Calculated properties

1. tetragonal indium palladium arsenide InPd5As [P4/mmm]: r2SCAN-L cell volume per atom 16.6 Å3/atom
2. monoclinic magnesium indium chloride MgIn2Cl4 [C2/m]: PET-OMat-S (machine-learned potential) cell volume per atom 29.3 Å3/atom
3. orthorhombic intermetallic MoPt3 [Pmmn], +1.6% biaxial strain in the (100) plane: DFT (r2SCAN) cell volume per atom 15.5 Å3/atom
4. Sr2Zn4AlGaGe2 [Amm2]: r2SCAN+SOC cell volume per atom 20.2 Å3/atom
5. orthorhombic intermetallic Zr2Fe2Al [Immm], -1.5% uniaxial strain along [100]: DFT (r2SCAN) cell volume per atom 16.0 Å3/atom
6. tetragonal cesium rubidium sodium sulfide CsRbNa2S2 [P4mm]: DFT-PBEsol cell volume per atom 28.3 Å3/atom
7. monoclinic barium calcium tungstate (Ba2CaWO6) [C2/m], -1% uniaxial strain along [001]: DFT (LDA) cell volume per atom 14.1 Å3/atom; vs expt.: unstrained Ba2CaWO6 (I4/m): volume = 14.76 Å³/atom (diffraction)
8. trigonal PtSn2S3Te3 [P3m1]: r2SCAN+rVV10 cell volume per atom 25.7 Å3/atom
9. monoclinic Ga3NSb2 [Cm]: DFT-PBEsol cell volume per atom 21.5 Å3/atom
10. orthorhombic Al2In2N3P [Pmm2]: DFT (r2SCAN) cell volume per atom 14.9 Å3/atom
11. tetragonal intermetallic CaMg3Au4 [P4/mmm]: DFT-PBEsol cell volume per atom 18.8 Å3/atom
12. monoclinic zirconium gallium oxide Zr2GaO [Cm]: HISS cell volume per atom 15.7 Å3/atom
13. cubic intermetallic Ti3Ru [Fm-3m]: DFT (r2SCAN) cell volume per atom 15.7 Å3/atom
14. orthorhombic intermetallic Al2MoNi [Cmmm]: HISS cell volume per atom 13.2 Å3/atom
15. orthorhombic Al3BP3As [Pmm2], +0.75% biaxial strain in the (001) plane: mBEEF cell volume per atom 18.6 Å3/atom
16. monoclinic rubidium lithium zinc sulfide RbLiZnS2 [C2/c], +3% biaxial strain in the (100) plane: DFT-PBEsol cell volume per atom 22.4 Å3/atom
17. monoclinic Sn2CdBeSbAs3 [Cm], -1.2% biaxial strain in the (001) plane: DFT-PBEsol cell volume per atom 25.8 Å3/atom
18. cubic tin yttrium carbide SnY3C [Pm-3m]: DFT-PBEsol cell volume per atom 22.6 Å3/atom
19. Pt3Ni2In [P4/mmm]: DFT (LDA) (remark: doubtful: the cells may be in different spin or electronic states, so their differences needn't come from the stated change) cell volume per atom 13.9 Å3/atom
20. monoclinic potassium actinium lanthanum selenide K2AcLaSe4 [P2/m]: hybrid DFT (HSE06) cell volume per atom 33.6 Å3/atom
21. trigonal magnesium carbonate (MgCO3) [P321]: MS0 cell volume per atom 9.4 Å3/atom; vs expt.: MgCO3 (R-3c): volume = 9.29 Å³/atom (diffraction)
22. trigonal Pb4Mg2Se5Te [P3m1]: hybrid DFT (HSE06) cell volume per atom 35.3 Å3/atom
23. monoclinic chromium aluminum gallium sulfide Cr2AlGaS6 [Cm]: rVV10 cell volume per atom 19.7 Å3/atom
24. rhombohedral rubidium rhodium fluoride RbRhF6 [R-3m]: DFT (LDA) cell volume per atom 14.2 Å3/atom
25. orthorhombic Al2Ga2Sb3P7 [Imm2]: DFT-PBEsol cell volume per atom 23.0 Å3/atom
26. cubic potassium hexafluoronickelate (K2NiF6) [Fm-3m]: TPSS cell volume per atom 15.6 Å3/atom
27. rhombohedral calcium lanthanum niobium oxide Ca2LaNbO6 [R3]: MACE-MPA-0 (machine-learned potential) cell volume per atom 14.8 Å3/atom
28. B3AlN2As2 [Cm]: DFT-PBEsol cell volume per atom 10.9 Å3/atom
29. orthorhombic intermetallic MgRuGa [Pmmm]: DFT-PBEsol cell volume per atom 17.9 Å3/atom
30. Cd4Pb2SSe5 [P3m1]: DFT-PBEsol cell volume per atom 30.3 Å3/atom
31. tetragonal SnGe2Si5 [P-42m], +1% uniaxial strain along [001]: SG4 cell volume per atom 22.1 Å3/atom
32. hexagonal tantalum niobium nitride TaNb5N6 [P-6]: DFT (LDA) cell volume per atom 11.3 Å3/atom